DFT results

According to PET-MAD-S 1.6 (machine-learned potential), rhombohedral Hg2 Mg1 Te4 Zn1 (No. 160) has a bulk modulus of 40 GPa. According to rVV10, Zn replacing Ga in tetragonal Ga1 Sb3 Zr2 (No. 115) (site fraction 1/4) has a substitutional energy of 0.22 eV. At the DFT (r2SCAN) level, the (010) facet of orthorhombic Pd1 V4 (No. 69) (film thickness 8.5 Å) shows a surface energy per unit area of 2.38 J/m2. According to rVV10, cubic Al1 Cu1 Ir1 Ni1 (No. 216) (remark: doubtful: it includes the strain energy of another functional's geometry) has a ΔEf of -0.36 eV atom⁻¹. At the DFT (PBEsol) level, tetragonal Ge3 Ta4 V1 (No. 140) shows an elastic tensor component C33 of 370.2 GPa, an elastic tensor component C44 of 91.12 GPa, a ν (Hill average) of 0.276, a longitudinal sound velocity vl (polycrystalline) of 5.215 km s⁻¹, a vt (polycrystal) of 2.902 km s⁻¹ and a Debye temperature from elastic wave velocities of 385.2 K. At the TM level, Zr3CuN (Cmcm) (remark: doubtful: it includes the strain energy of another functional's geometry) shows a ΔEf of -0.91 eV atom⁻¹. At the vdW-DF3-opt1 level, Ti3InAl2 (P4/mmm) shows a calculated energy band gap of 0.00 eV. According to vdW-DF, the (001) facet of monoclinic Ba1 O3 Ti1 (No. 11) (film thickness 18.9 Å) (remark: doubtful: it includes the strain energy of another functional's geometry) has a surface energy per unit area of 0.47 J/m2. According to r²SCAN+rVV10, the (101) surface of NiCu4Al5 (P4/mmm) (5.8 Å film) has a surface energy per unit area of 1.91 J/m2. At the hybrid DFT (HSE06) level, the (11-20) facet of hexagonal Cu1 K1 Te1 (No. 194) (film thickness 11.0 Å) shows a calculated Eg^dir of 2.194 eV. At the hybrid DFT (HSE06) level, a neutral vacant Zn site in triclinic Cs2 Sn1 Te4 Zn2 (No. 2) (periodic cell with 27 atoms) shows a calculated largest gap near EF of 1.347 eV and a calculated energy gap between occupied and unoccupied states of 0.000 eV. At the rVV10 level, monoclinic Ge1 Mn1 S4 (No. 12) (remark: without LO-TO splitting) shows a highest-frequency Γ mode without LO–TO splitting of 341 cm^-1. At the DFT (r2SCAN) level, the (100) facet of tetragonal In1 Pt2 U2 (No. 136) (film thickness 11.1 Å) shows an electronic density of states near the Fermi level (within about 0.2 eV) of 1.096 states/eV per atom, a spin polarization ratio near the Fermi energy of 29.10 % and a max. atomic spin moment ms of 2.673 μB. According to HLE16, trigonal Cl2 I1 K3 (No. 164) has a direction-averaged hole mass mh (harmonic mean) of 2.248 m₀. At the DFT (r2SCAN) level, the (110) facet of tetragonal Fe5 Ni1 Pd1 Pt3 (No. 99) (film thickness 7.5 Å) shows a vacuum work function of 4.74 eV. According to hybrid DFT (HSE06), a slab cut parallel to the (001) plane of Ga1 Mn1 Sn1 (around 12 Å in thickness) has a calculated energy band gap of 0.00 eV. Measurements on NiC2N2S2 (C2/m) find a band gap of 2.5 eV (powder, diffuse reflectance) and an ordered moment of 1.75 μB (for Ni, 1.5 K, neutron powder diffraction). According to hybrid DFT (HSE06), NiC2N2S2 (C2/m) has a calculated largest gap near EF of 2.806 eV, a calculated energy gap between occupied and unoccupied states of 2.806 eV and a max. atomic spin moment ms of 1.602 μB. According to vdW-DF2, the (010) facet of monoclinic Bi1 Cu1 S3 Sr1 (No. 11) (film thickness 5.9 Å) has an ionization potential (IP) of 4.72 eV. At the DFT (r2SCAN) level, a neutral vacant Y site in tetragonal Ca5 Mg4 Y1 (No. 123) (40-atom cell, chemical potentials of the pure elements) (remark: doubtful) shows a formation energy of 0.95 eV. According to WC, a neutral As-on-Te antisite in monoclinic As1 Ir1 Te1 (No. 14) (24-atom cell, chemical potentials of the pure elements) (remark: doubtful: it includes the strain energy of another functional's geometry) has a formation energy of 0.49 eV. At the PET-OMat-S (machine-learned potential) level, orthorhombic Al2 Ga1 Ni1 Rh2 Ti3 (No. 38) shows a ΔEf of -0.70 eV atom⁻¹. At the PBEsol+DMFT level, tetragonal Mn1 Pt2 Zr1 (No. 139) shows a largest paramagnetic-state d-shell local moment at long times of 3.631 μB and a largest unscreened (instantaneous) d-shell local moment of 3.763 μB. According to r²SCAN+rVV10, Sc8C2N3 (C2/m) (remark: doubtful: the average over energy may be far from the value at the Fermi level itself, and can even change the other way) has an electronic density of states near the Fermi level (within about 0.4 eV) of 0.407 states/eV per atom. According to DFT (r2SCAN), the (11-20) facet of trigonal C3 Si5 (No. 156) (film thickness 4.8 Å) has a vacuum work function of 4.65 eV. According to optB88-vdW, a neutral N interstitial in tetragonal Cu3 Pt4 Sn1 (No. 139) (periodic cell with 32 atoms) has an electronic density of states near the Fermi level (within about 0.4 eV) of 0.391 states/eV per atom. According to DFT (r2SCAN), a neutral vacant Hf site (site 1 of 3) in tetragonal Hf5 Ru4 Zn1 (No. 123) (periodic cell with 40 atoms) has an electronic density of states near the Fermi level (within about 0.4 eV) of 0.320 states/eV per atom. At the hybrid DFT (HSE06) level, the (110) facet of cubic Co1 Ir1 Zn1 Zr1 (No. 216) (film thickness 10.8 Å) (remark: doubtful: it includes the strain energy of another functional's geometry) shows a surface energy per unit area of 2.39 J/m2. At the TM level, 4H-Ag (P63/mmc) shows an electronic density of states near the Fermi level (within about 0.4 eV) of 0.284 states/eV per atom. According to DFT (PBEsol), tetragonal In2 Ta1 Ti1 (No. 123) (remark: without LO-TO splitting) has a highest-frequency Γ mode without LO–TO splitting of 229 cm^-1. At the DFT-LDA level, the (010) facet of orthorhombic Al6 Ni5 Ru1 (No. 65) (film thickness 18.4 Å) (remark: doubtful: it includes the strain energy of another functional's geometry) shows a surface energy per unit area of 2.13 J/m2. According to PBEsol+DMFT, a slab cut parallel to the (0001) plane of Ir1 O6 Ru2 (film thickness ~8 Å, {111}-oriented with respect to the parent cubic axes, Se in place of the outermost O) has a largest paramagnetic-state d-shell local moment at long times of 1.090 μB, a largest unscreened (instantaneous) d-shell local moment of 1.833 μB and a quasiparticle mass enhancement factor m*/mb of 2.351. According to hybrid DFT (HSE06), the (0001) facet of rhombohedral Au3 Sn3 Zn1 (No. 148) (film thickness 11.5 Å) (remark: doubtful: it includes the strain energy of another functional's geometry) has a surface energy per unit area of 0.29 J/m2.